Calculated properties

BEEF-vdW run on Al₂SiSe (I4̄2d, #122), 4 GPa finished: atomic volume = 22.6 Å3/atom
MACE-MPA-0 (machine-learned potential) run on Al₂Lu₆O (Fm3̄m, #225) finished: polycrystalline longitudinal sound velocity = 3.680 km s⁻¹, transverse sound velocity v_t of the polycrystalline aggregate = 2.066 km s⁻¹, Θ_D (elastic) = 242.1 K
DFT-PBEsol run on Au₅Cr₃ (Cmmm, #65), biaxial ε_∥ = +1.5%, (001) plane (remark: not the ground state) finished: distance from Cr to its farthest first-shell neighbor = 3.107 Å, ε_⊥ (normal to the (001) plane) = -1.876 %
GLLB-SC run on wurtzite ZnSe, uniaxially strained by -2.25% along [11̄00] finished: conduction-band effective mass = 0.12 mₑ [experiment: unstrained ZnSe (F-43m): electron mass = 0.13 m_e]
DFT-PBEsol run on ZrHf₂SiO₈ (P4̄2m, #111) (remark: doubtful) finished: m_h* (harmonic average over directions) = 2.734 mₑ
PET-OMat-S (machine-learned potential) run on Co4AgSn5 (P4/mmm) (remark: without LO-TO splitting) finished: maximum zone-center phonon frequency (no LO-TO splitting) = 183 cm⁻¹
GW (G₀W₀@HSE06) run on GaAgMg₂SeS₃ (Cm, #8) finished: calculated E_g = 3.63 eV
DFT-HSE06 run on zinc-blende IrN finished: atomic volume = 12.1 Å3/atom